r²SCAN+rVV10 predicts that tetragonal NaZn4P3 (space group No. 123) (remark: without LO-TO splitting) has a highest Γ-point phonon frequency of 323 cm^-1.
HSE06 gives Ba3GeO (space group Imma) a calculated direct band gap of 0.35 eV, a ρ of 5.36 g/cc and an E_compound − E_competing phases of -21 meV per atom. As measured, Ba3GeO (Pnma) has an optical gap of 0.58 eV (at an unstated temperature, by diffuse reflectance, on a polycrystal).
a fit to the RPA's screening (on r²SCAN's bands) gives rhombohedral CdCl2 (space group No. 166) an inverse screening length μ of 1.32 Å⁻¹.
r²SCAN+rVV10 gives tetragonal NbMo2Ga (space group No. 131) an average volume per atom of 15.6 Å3/atom.
PBE predicts that tetragonal CaPt4Si4 (space group No. 97) has a magnetic moment per atom of 0.00 Bohr magnetons per atom.
the Bethe-Salpeter equation (on r²SCAN's bands) gives cubic Cs2KRhCl6 (space group No. 225) an Eb^BSE (lowest singlet exciton) of 2.415 eV and an energy of the lowest singlet exciton relative to the lowest triplet of 424.3 meV.
the Bethe-Salpeter equation (on r²SCAN's bands) gives rhombohedral PbUO2F6 (space group No. 148) an Eb^BSE (lowest singlet exciton) of 2.994 eV, a first bright exciton energy above S1 of 2013 meV, a total oscillator strength of the first bright excitonic transition of 0.89 per nm³ and an energy of the lowest singlet exciton relative to the lowest triplet of 563.6 meV.
HSE06 with spin-orbit coupling predicts that trigonal TlPbBO3 (space group No. 143) has a conduction-band-edge spin splitting calculated with HSE06 of 101 meV, an energy gap Eg from the HSE06 hybrid functional with spin–orbit interaction of 2.60 eV, a fraction of the valence-band-edge spin texture along a single axis (HSE06) of 50 %, a VB-edge spin splitting Δv from HSE06 of 13 meV, a HSE06 valence-band-edge Rashba constant of 0.21 eV Å and a HSE06+SOC band gap indirectness (E_dir − Eg) of 1.28 eV.